Calculated properties

Compound & Symmetry & System & measured & Theory & Calculated lowest direct band-gap energy E$_{dir}$ [eV] \\
\hline
In$_4$Se$_5$S & Cm & ε = +2.4% along [010], all other strain components zero & - & r²SCANh & 1.438 \\
Sc$_4$GaN$_5$ & I4/m & fixed Sc$_4$InN$_5$ cell & - & HSE & 2.474 \\
In$_2$Ga$_3$N$_5$ & I$\bar{4}$m2 & - & In2Ga3N5 (alloy, P63mc): band gap = 2.05 eV (film, optical transmission) & r²SCAN0 & 2.541 \\
In3Al3Sb2As4 & P3m1 & - & - & HSE & 0.831 \\
Rb$_2$ZnO$_2$ & Ibam & - & - & GW (G0W0@r²SCAN) & 3.931 \\
ScIn3Te6 & R3 & - & - & HSE & 0.590 \\
MgLaAuP$_2$ & P3m1 & - & - & HSE & 1.481 \\
La$_2$CaSnO$_6$ & R$\bar{3}$ & - & - & HSE & 6.150 \\